formula; symmetry; system; theory; result; expt.
triclinic SiO₂; P1; -; AM05; volume 16.9 Å³ per atom; volume = 14.74 Å³/atom (diffraction)
tetragonal PtAg₃CuAl₃; P4mm; on the lattice of PtNi3CuAl3; DFT-PBE; density of states within about 0.2 eV of the Fermi level 0.208 states/eV per atom; -
VNbCN; P3m1; -; r²SCAN+rVV10; "density of states within about 0.2 eV of the Fermi level 0.514 states/eV per atom; mean Fermi velocity 3.529 10⁵ m/s"; -
HgClI; P-4m2; -; PBE+D3(BJ); energy of formation -0.59 eV per atom; -